Computed values

Q: What does PET-MAD-S 1.6 (machine-learned potential) give for tetragonal TaWRu3Co3 (P4mm, tetragonal) ((001) biaxial strain, ε = -1.5%)?
A: The volume is 12.8 Å³ per atom.

Q: What does LDA give for tetragonal SiGe (I-4m2, tetragonal)?
A: The density of states within about 0.2 eV of the Fermi level is 0.367 states/eV per atom and the mean Fermi velocity is 13.11 10⁵ m/s.

Q: What does LDA give for orthorhombic Ce2SiGe (Pmn21, orthorhombic)?
A: The calculated band gap is 0.00 eV.

Q: What does PET-OMat-S+D3(BJ) (machine-learned potential) give for zinc-blende GaSb (F-43m) (remark: without LO-TO splitting)?
A: The top optical phonon is 222 cm⁻¹.
Measurements on GaSb (F-43m) find a highest zone-centre phonon of 226 cm⁻¹ (by Raman scattering, on a bulk sample).